Calculated properties

Q: What does GGA-PBEsol give for VMoB₂ (P1̄, No. 2)?
A: The mean atomic volume is 10 A^3/atom.

Task: estimate the GGA-PBEsol result for Zr₂Si₅C₇ (R3m, No. 160).
Answer: mean atomic volume 12 A^3/atom

Task: estimate the DFT-LDA result for LiAgSn₂Te₂F₂ (P4̄m2, No. 115).
Answer: mean atomic volume 20 A^3/atom

Task: estimate the GGA-PBEsol result for Au₄CuSn₄ (I4̄2m, No. 121).
Answer: mean atomic volume 21 A^3/atom

Q: What does r²SCAN give for Co₂Ni₂Cu₃ (Imm2, No. 44) (-0.5% uniaxial strain along [001])?
A: The mean atomic volume is 11 A^3/atom.

Task: estimate the GGA-PBEsol result for HfPb2 (Cmcm).
Answer: mean atomic volume 24 A^3/atom

Q: What does rVV10 give for TiTaSTe₃ (P3m1, No. 156)?
A: The mean atomic volume is 26 A^3/atom.

Q: What does HSE06+D3 give for In₂GaTeSe₂ (Cm, No. 8) (-3% uniaxial strain along [100])?
A: The mean atomic volume is 30 A^3/atom.

Task: estimate the GGA-PBEsol result for Hf2NbSb (P4/mmm).
Answer: mean atomic volume 20 A^3/atom

Task: estimate the GGA-PBEsol result for rutile VO2 (P42/mnm) (+1.5% uniaxial strain along [110]).
Answer: mean atomic volume 10 A^3/atom
Experimentally, unstrained VO2 (P42/mnm) has a volume of 9.77 Å³/atom (diffraction).

Task: estimate the GGA-PBEsol result for In2AsSb (Cm).
Answer: mean atomic volume 31 A^3/atom

Q: What does r2SCAN+D3(BJ) give for TaTi2S2Se4 (Cm)?
A: The mean atomic volume is 21 A^3/atom.

Task: estimate the GGA-PBEsol result for Sr4Sn3O10 (I4/mmm) (+0.8% biaxial strain in the (100) plane).
Answer: mean atomic volume 14 A^3/atom

Task: estimate the HSE result for K₂HgSiTe₄ (P4₂/mcm, No. 132) (P-42m order with 0% unlike pairs).
Answer: mean atomic volume 32 A^3/atom

Q: What does r²SCAN give for copper monoselenide (CuSe) (I4/m, No. 87)?
A: The mean atomic volume is 21 A^3/atom.
Measurements on CuSe (P63/mmc) find a volume of 19.31 Å³/atom (diffraction).

Task: estimate the DFT-LDA result for uranium monoantimonide (USb) (Fm3̄m, No. 225).
Answer: mean atomic volume 28 A^3/atom
As measured, it has a volume of 29.85 Å³/atom (diffraction).

Q: What does rVV10 give for C6H4N2O (P21/c) (at 1 GPa)?
A: The mean atomic volume is 10 A^3/atom.
In the lab, C6H4N2O (P21/c) at ambient pressure shows a volume of 10.66 Å³/atom (295 K, diffraction).

Task: estimate the MS-PBEl result for Ti₄GaSn (P6̄m2, No. 187) (+0.5% biaxial strain in the (0001) plane).
Answer: mean atomic volume 17 A^3/atom

Task: estimate the GGA-PBEsol result for Ga5As2Sb3 (R3m) (+1.5% biaxial strain in the (0001) plane).
Answer: mean atomic volume 27 A^3/atom

Q: What does GGA-PBEsol give for delafossite LaCuO₂ (+1.6% biaxial strain in the (10-10) plane)?
A: The mean atomic volume is 18 A^3/atom.
When unstrained LaCuO2 (R-3m) is measured, the volume is 18.10 Å³/atom (diffraction).

Task: estimate the r²SCAN result for ordered PtGeTe₀.₅Se₀.₅ (P2₁, No. 4).
Answer: mean atomic volume 20 A^3/atom

Task: estimate the GGA-PBEsol result for Ti2CrCoPt2Al2 (Pmmm) (+0.75% uniaxial strain along [100]).
Answer: mean atomic volume 14 A^3/atom

Task: estimate the MACE-MPA-0 (machine-learned potential) result for Be₂IrZnO₆ (R3̄, No. 148).
Answer: mean atomic volume 10 A^3/atom

Q: What does r²SCAN give for face-centered cubic wolfram?
A: The mean atomic volume is 16 A^3/atom.
Experiment gives W (Im-3m) a volume of 15.85 Å³/atom (diffraction).